WC run on Na₂MnF₆ (P3̄1m), spin-restricted finished: theoretical band gap = 0.00 eV
PBEsol run on MgHfPt₄Ga₂ (Amm2) finished: theoretical band gap = 0.00 eV
HSE06+D3 run on N (C2/c) finished: theoretical band gap = 9.62 eV; vs observed: N2 (Pa-3): optical gap 8.5 eV (film, 6 K, VUV absorption)
PBEsol+D3 run on BaSbO₃ (C2/m), uniaxially strained by +1.5% along [001] finished: theoretical band gap = 0.74 eV; vs observed: unstrained BaSbO3 (breathing-distorted cubic perovskite, Fm-3m): smallest direct gap 2.54 eV (powder, 300 K, diffuse reflectance spectroscopy)
HSE06 run on Ge₄SeTe₃ (Cm), sheared by +5.4% between the [010] and [001] axes finished: theoretical band gap = 0.40 eV
OFR2 run on Ni5PdSi3 (Amm2) finished: theoretical band gap = 0.00 eV
HSE06 run on CuAl₈ (I4/mmm) finished: theoretical band gap = 0.00 eV
r2SCAN run on La₃FeIn (Pm3̄m) finished: theoretical band gap = 0.00 eV